Computed values

We ran r2SCAN+U on a neutral Ba vacancy in BaCrF6 (space group C2/m) (Ba-rich) and found that its net moment change is -2 μB.

When the (100) MgAl7 surface (space group No. 225) (4 Al termination above MgAl3) is calculated with r2SCAN meta-GGA, the WF is 4.40 eV.

When La-site Hf neighboring H at an interstitial site in hexagonal La2O3 (space group No. 164) is calculated with HSE06 hybrid DFT (remark: shallow levels aren't counted), the q_max (most positive stable charge) is 2 e.

We ran HSE06 hybrid DFT on the (10-11) SrZn2P2 surface (space group No. 164) (Zn termination above P, from the bulk band edges) and found that its ionization potential (IP) is 3.91 eV. In experiments on SrZn2P2 (P-3m1), the ionisation energy is 5 eV (powder, photoelectron yield spectroscopy).